mBJ predicts that wurtzite cadmium selenide in P6_3mc, No. 186 (+0.5% biaxial strain in the (10-10) plane) has a calculated smallest direct gap of 1.930 eV. As measured, unstrained CdSe (P63mc) has a band gap of 1.7 eV (bulk). LC-ωPBE gives Cs2Pt in Fm-3m a calculated smallest direct gap of 6.260 eV. DFT-r2SCAN gives RbCN in Pmmn, No. 59 a calculated smallest direct gap of 5.899 eV. evGW@r²SCAN gives Ga6Se5S in P3m1, No. 156 a calculated smallest direct gap of 2.443 eV. HSE06+D3(BJ) gives 3R-WSe2 in R3m (+1% biaxial strain in the (0001) plane, other dimensions held) a calculated smallest direct gap of 2.115 eV, an energy relative to the unstrained cell of 3.100 meV/atom and a mean in-plane stress, positive in tension of 2.730 GPa. In the lab, unstrained WSe2 (P63/mmc) shows a smallest direct gap of 1.62 eV (spectroscopic ellipsometry). TPSSh predicts that BaSr2CaSe4 in Cmmm, No. 65 (-1.5% biaxial strain in the (010) plane) has a calculated smallest direct gap of 2.663 eV. DFT-HSE06 predicts that lanthanum fluoride sulfide in P6_3/mmc, No. 194 has a calculated smallest direct gap of 2.927 eV. Experiment gives LaSF (P4/nmm) a band gap of 2.8 eV (optical absorption edge). GW (G0W0 from HSE06) gives LiLa2CuO2S2 in P-4m2 a calculated smallest direct gap of 3.526 eV. DFT (LDA) predicts that Zr3TiO8 in P-43m, No. 215 (+0.8% biaxial strain in the (001) plane) has a calculated smallest direct gap of 3.297 eV. DFT-HSE06 predicts that GeSi3 in I-42d has a calculated smallest direct gap of 1.189 eV. DFT-HSE06 gives GaAl2Sb3 in Pmn2_1, No. 31 a calculated smallest direct gap of 1.649 eV. DD-r²SCANH gives MgGa2GeO6 in R3 (on the lattice of MgGa2SnO6) a calculated smallest direct gap of 5.524 eV. DFT (LDA) gives MgCd2Zn2Te5 in Imm2, No. 44 a calculated smallest direct gap of 1.109 eV. DFT (LDA) gives Al3NPAs in Imm2, No. 44 a calculated smallest direct gap of 0.419 eV. HISS+SOC gives barium metaniobate in C2/m, No. 12 (-1.6% uniaxial strain along [001]) a calculated smallest direct gap of 5.990 eV, an energy relative to the unstrained cell of 1.734 meV/atom and a uniaxial stress, positive in tension of -2.285 GPa. Measurements on unstrained BaNb2O6 (C2221) find a band gap of 3.84 eV (powder, diffuse reflectance). DFT-HSE06 gives RbLiCdO2 in C2/m, No. 12 a calculated smallest direct gap of 2.689 eV. DFT-HSE06 predicts that Cs2RbInF4 in P2/m, No. 10 has a calculated smallest direct gap of 4.438 eV. DFT-r2SCAN predicts that zinc blende ZnS in F-43m, No. 216 (+3% uniaxial strain along [110], other dimensions held) has a calculated smallest direct gap of 2.509 eV. When unstrained ZnS (cubic, F-43m) is measured, the band gap is 3.68 eV (298 K). HISS gives HgZnTe2 in I-42d, No. 122 (at 4.5 GPa) a calculated smallest direct gap of 1.683 eV. DD-RSH-CAM gives Cd5ZnSTe5 in P3m1, No. 156 a calculated smallest direct gap of 1.414 eV. DFT-HSE06 gives RuAsSe in P2_1/c, No. 14 a calculated smallest direct gap of 1.599 eV. DFT-HSE06 gives BaCd2O3 in P-3m1, No. 164 (on the lattice of SrCd2O3) a calculated smallest direct gap of 2.431 eV. PBE0 gives AuGeAs in R3m a calculated smallest direct gap of 2.493 eV. TM gives rutile-type ZrO2 in P42/mnm a calculated smallest direct gap of 3.634 eV. In the lab, ZrO2 (monoclinic, P21/c) shows a smallest direct gap of 5.3 eV (electron energy loss spectroscopy). RS-DDH predicts that Mg4GeSiO8 in P3m1, No. 156 (on the lattice of Mg4SnSiO8) has a calculated smallest direct gap of 7.159 eV. DD-r²SCANH predicts that chalcopyrite silver thiogallate in I-42d, No. 122 has a calculated smallest direct gap of 2.587 eV. Experiment gives it a band gap of 2.55 eV (chalcopyrite). DFT-HSE06 predicts that Rb4SSe in P4/mmm (+1% biaxial strain in the (001) plane) has a calculated smallest direct gap of 2.766 eV, an energy relative to the unstrained cell of 0.675 meV/atom and a mean in-plane stress, positive in tension of 0.310 GPa. DFT-PBEsol predicts that NaLaHgBr6 in P312, No. 149 (at 1 GPa) has a calculated smallest direct gap of 2.244 eV. DD-PBE0 gives GeSiO4 in P222_1, No. 17 a calculated smallest direct gap of 9.194 eV. v2-sregTM gives rhombohedral barium bismuthate (+3.38% shear strain between [1-100] and [0001]) (remark: doubtful: the cells may differ in a second way, such as a distortion that only some of them made, so their differences needn't come from the stated change) a calculated smallest direct gap of 1.209 eV. DFT-HSE06 gives MgAg2SiTe4 in I-42m, No. 121 (-2% biaxial strain in the (100) plane) a calculated smallest direct gap of 1.374 eV, an energy relative to the unstrained cell of 3.484 meV/atom and a mean in-plane stress, positive in tension of -0.893 GPa. DFT-HSE06 gives rhombohedral LAO in R-3c, No. 167 (+2% uniaxial strain along [11-20]) a calculated smallest direct gap of 5.011 eV. In the lab, unstrained LaAlO3 (R-3c) shows a band gap of 5.6 eV (single crystal, optical measurement).